DFT results

Crystal & Symmetry & Case & Theory & Result & experimental value \\
\hline
TlAsSi2N4 & I-4 & at 4 GPa & PBEsol & lattice constant a 4.939 Å; lattice constant c 8.035 Å; density 6.633 g/cm³; mean distance to the nearest neighbour 1.899 Å; mean distance from the Si site to its 4 nearest neighbours 1.733 Å & - \\
GeSc2Se2Te2 & I-4m2 & - & r2SCAN & lattice constant a 5.777 Å; lattice constant c 10.99 Å; density 5.213 g/cm³; mean distance to the nearest neighbour 2.781 Å; shortest distance from Ge to its first shell of neighbours 2.814 Å; longest distance from Ge to its first shell of neighbours 2.891 Å & - \\
KS3I & R3m & - & PBEsol & lattice constant a 6.964 Å; lattice constant c 10.34 Å; density 3.009 g/cm³; mean distance to the nearest neighbour 2.553 Å & - \\
monoclinic CuAl$_{3}$ & C2/m & - & PBEsol & lattice constant a 8.982 Å; lattice constant b 2.800 Å; lattice constant c 4.781 Å; density 4.070 g/cm³; mean distance to the nearest neighbour 2.651 Å; β of the conventional cell 101.3 ° & - \\
hexagonal CuCo$_{3}$ & P$\bar{6}$m2 & - & PBE & lattice constant a 2.499 Å; lattice constant c 8.236 Å; density 8.961 g/cm³; mean distance to the nearest neighbour 2.468 Å; shortest distance from Cu to its first shell of neighbours 2.499 Å; longest distance from Cu to its first shell of neighbours 2.571 Å & - \\
hexagonal Be$_{2}$TaVB$_{2}$ & P$\bar{6}$m2 & - & PBEsol & lattice constant a 3.203 Å; lattice constant c 6.151 Å; density 8.248 g/cm³; mean distance to the nearest neighbour 2.031 Å & - \\
CdI2-type MgBr2 & P-3m1 & +1% biaxial strain in the (0001) plane & PBE+D3(BJ) & lattice constant a 3.852 Å; lattice constant c 6.227 Å; density 3.821 g/cm³; mean distance to the nearest neighbour 2.680 Å; shortest distance from Br to its first shell of neighbours 2.680 Å; longest distance from Br to its first shell of neighbours 2.680 Å & unstrained MgBr2 (CdI2 type, P-3m1): a = 3.81, c = 6.26 Å; unstrained MgBr2 (trigonal, P-3m1): density 3.72 g/cm³ \\
trigonal AlB$_{5}$N$_{6}$ & P3m1 & -2% uniaxial deformation along [1$\bar{1}$00] & PBE & lattice constant a 2.617 Å; lattice constant c 13.23 Å; density 3.454 g/cm³; mean distance to the nearest neighbour 1.580 Å; shortest distance from Al to its first shell of neighbours 1.735 Å; longest distance from Al to its first shell of neighbours 1.910 Å & - \\
WMo5 & P4/mmm & -0.8% uniaxial strain along [001] & PBEsol & lattice constant a 3.142 Å; lattice constant c 9.334 Å; density 11.96 g/cm³; mean distance to the nearest neighbour 2.711 Å; shortest distance from Mo to its first shell of neighbours 2.709 Å; longest distance from Mo to its first shell of neighbours 2.715 Å & - \\
stishovite (silica) & - & - & PBEsol & lattice constant a 4.194 Å; lattice constant c 2.683 Å; density 4.228 g/cm³; mean distance to the nearest neighbour 1.768 Å; shortest distance from Si to another atom 1.768 Å & a = 4.18, c = 2.65 Å (stishovite, 298 K), density 4.29 g/cm³ (stishovite (rutile structure), 298 K) \\
monoclinic Nb$_{3}$W$_{3}$C$_{5}$ & Cm & +0.8% uniaxial deformation along [100] & PBE & lattice constant a 5.454 Å; lattice constant b 9.417 Å; lattice constant c 5.377 Å; density 11.40 g/cm³; mean distance to the nearest neighbour 2.121 Å; shortest distance from W to its first shell of neighbours 2.059 Å & - \\
rhombohedral ordered Sc$_{0.6}$In$_{0.4}$N & R$\bar{3}$m & at p = 4 GPa & PBEsol & lattice constant a 3.214 Å; lattice constant c 38.64 Å; density 6.263 g/cm³; mean distance to the nearest neighbour 2.241 Å; shortest distance from Sc to its first shell of neighbours 2.221 Å; longest distance from Sc to its first shell of neighbours 2.252 Å & - \\
orthorhombic tantala (Ta$_{2}$O$_{5}$) & Pbam & - & PBEsol & lattice constant a 5.703 Å; lattice constant b 11.96 Å; lattice constant c 3.572 Å; density 6.024 g/cm³; mean distance to the nearest neighbour 1.864 Å; shortest distance from O to its first shell of neighbours 1.821 Å & Ta2O5 (phase not stated): density 7.8 g/cm³ \\
tetragonal TmMn$_{4}$P$_{2}$ & P4$_{2}$/mnm & - & PBE & lattice constant a 6.951 Å; lattice constant c 3.680 Å & - \\
orthorhombic Fe$_{5}$Co$_{3}$Ni$_{2}$ & Cmmm & - & PBEsol & lattice constant a 3.563 Å; lattice constant b 17.88 Å; lattice constant c 3.388 Å; density 8.824 g/cm³; mean distance to the nearest neighbour 2.455 Å; shortest distance from Co to its first shell of neighbours 2.451 Å & - \\
monoclinic Ge$_{5}$Sn & P2/m & -1.2% (001) biaxial strain & PBEsol & lattice constant a 7.066 Å; lattice constant b 4.074 Å; lattice constant c 10.15 Å; density 5.475 g/cm³; mean distance to the nearest neighbour 2.480 Å; shortest distance from Ge to its first shell of neighbours 2.447 Å & - \\
wurtzite InN & P63mc & - & LDA & lattice constant a 3.498 Å; lattice constant c 5.654 Å; density 7.139 g/cm³; mean distance to the nearest neighbour 2.133 Å; shortest distance from N to its first shell of neighbours 2.133 Å; longest distance from N to its first shell of neighbours 2.141 Å & a = 3.533, c = 5.693 Å (hexagonal), density 6.89 g/cm³ (298 K, Archimedean displacement) \\
tetragonal LaTeCl & P4/nmm & -3.6% uniaxial deformation along [110] & r2SCAN & lattice constant a 4.487 Å; lattice constant c 8.415 Å; density 5.924 g/cm³; mean distance to the nearest neighbour 3.104 Å; shortest distance from Cl to its first shell of neighbours 3.018 Å; longest distance from Cl to its first shell of neighbours 3.238 Å & unstrained LaTeCl (P4/nmm): a = 4.517, c = 8.274 Å (X-ray diffraction) \\
monoclinic ordered Hf$_{0.5}$Zr$_{0.5}$Si & P2$_{1}$/c & -1.5% uniaxial deformation along [001] & PBEsol & lattice constant a 6.471 Å; lattice constant b 6.915 Å; lattice constant c 6.356 Å; density 8.022 g/cm³; mean distance to the nearest neighbour 2.557 Å; shortest distance from Hf to its first shell of neighbours 2.686 Å & - \\
AlNbO4 & Imm2 & +1% biaxial strain in the (001) plane & PBE & lattice constant a 3.859 Å; lattice constant b 6.090 Å; lattice constant c 8.719 Å; density 2.980 g/cm³; mean distance to the nearest neighbour 1.841 Å; shortest distance from Al to its first shell of neighbours 1.794 Å & - \\
orthorhombic Mg$_{3}$FeSi$_{2}$O$_{8}$ & Pmc2$_{1}$ & +0.75% uniaxial deformation along [010] & r2SCAN & lattice constant a 6.007 Å; lattice constant b 4.785 Å; lattice constant c 10.21 Å; density 3.542 g/cm³; mean distance to the nearest neighbour 1.756 Å; shortest distance from Mg to its first shell of neighbours 2.051 Å & - \\
Gd2Ag3Cd8 & I-42m & - & PBE+U & lattice constant a 10.65 Å; lattice constant c 10.69 Å & - \\
natroxalate (NaCO2) & - & -1% [010] uniaxial strain & PBEsol & lattice constant a 3.485 Å; lattice constant b 5.211 Å; lattice constant c 10.44 Å; density 2.350 g/cm³; mean distance to the nearest neighbour 1.527 Å; shortest distance from Na to its first shell of neighbours 2.315 Å & NaCO2 (P21/c): a = 3.479 Å (X-ray diffraction, on the paper's own axes) \\
orthorhombic ordered W$_{0.75}$Mo$_{0.25}$O$_{3}$ & Pmm2 & +1.6% (001) biaxial strain & PBEsol & lattice constant a 5.385 Å; lattice constant b 10.78 Å; lattice constant c 3.904 Å; density 6.152 g/cm³; mean distance to the nearest neighbour 1.835 Å; shortest distance from W to its first shell of neighbours 1.764 Å & - \\